Simulation summary

crystal; symmetry; case; theory; cell volume per atom [Å3/atom]; experiment
FeSi-type RuSi; P213; at 6 GPa; DFT (PBE); 13; -
orthorhombic GeLaLiP2; No. 47; -; DFT (PBE); 20; -
monoclinic Ge2Pd3Si2Zr; No. 6; -; r2SCAN meta-GGA; 17; -
tetragonal ordered ZnS0.5Te0.5; No. 115; -; DFT (PBEsol); 23; -
tetragonal FeRu; No. 129; +1.5% equibiaxial strain in (001); DFT (PBEsol); 12; -
Zn7S5Se2; R3m; -; DFT (PBE); 21; -
RbWAs2F; P4/mmm; -; r2SCAN meta-GGA; 22; -
tetragonal BrCs2F; No. 127; -; rSCAN; 36; -
tetragonal N5Ti8; No. 115; -; r2SCAN meta-GGA; 12; -
cubic Al3Rh; No. 221; ε_[111] = -2%, uniaxial; DFT (PBE); 14; -
InBPSb; R3m; at 1.5 GPa; r2SCAN meta-GGA; 22; -
Ta3NiSi4; Pm; -1.5% biaxial strain in the (001) plane; PET-OMAD-S (machine-learned potential); 14; -
monoclinic C4NbTa2Ti; No. 10; -0.75% equibiaxial strain in (001); r2SCAN meta-GGA; 11; -
cubic Au7Pt; No. 225; -; DFT (PBE); 18; -
HfNbO4; P-4m2; -; PET-MAD-S 1.6 (machine-learned potential); 11; -
orthorhombic Cu6GaPb; No. 25; -; SevenNet-l3i5 (machine-learned potential); 14; -
cubic AsGa; -; -; RPBE; 24; volume 22.59 Å³/atom (diffraction)
PdNi5; R32; no spin; DFT (PBE); 12; -
monoclinic C5Hf2Ta3; No. 12; -; DFT (PBE); 12; -
orthorhombic Li4NaO4V; No. 59; -; PBE+U; 11; -
chalcopyrite CuInSe2; No. 122; +1.5% equibiaxial strain in (001); DFT (PBEsol); 24; unstrained CuInSe2 (I-42d): volume 24.24 Å³/atom (diffraction)
rhombohedral ordered Al1.5Ga0.5O3; No. 146; -; PET-OMat-S (machine-learned potential); 9; -
rock-salt AsSn; No. 225; -; PET-MAD-S 1.6 (machine-learned potential); 24; -
stannite-type Cu2GeHgS4; -; -1% equibiaxial strain in (001); DFT (PBEsol); 19; unstrained Cu2GeHgS4 (I-42m): volume 19.84 Å³/atom (diffraction)
Nb2V2CN3; Imm2; -1.5% uniaxial strain along [001]; PET-MAD-S 1.6 (machine-learned potential); 10; -
hexagonal Al2B3InN6; No. 187; -; r²SCAN+D3(BJ); 13; -
Nb5CN4; R-3m; at 5 GPa; r2SCAN meta-GGA; 11; -
Cs2CuInI6; Fm-3m; -; DFT (PBE); 41; -
orthorhombic AlAs3GaIn; No. 25; ε_[001] = -0.75%, uniaxial; DFT (PBEsol); 25; -
triclinic CdGeO7SiSn; No. 1; ε_[010] = -1.2%, uniaxial; r2SCAN meta-GGA; 12; -
trigonal Al2Ge2Y; No. 164; -; revTPSS; 21; volume 20.52 Å³/atom (diffraction)
B1 CTi; -; +3% equibiaxial strain in (111); GFN1-xTB (tight binding); 10; unstrained CTi (Fm-3m): volume 10.13 Å³/atom (diffraction)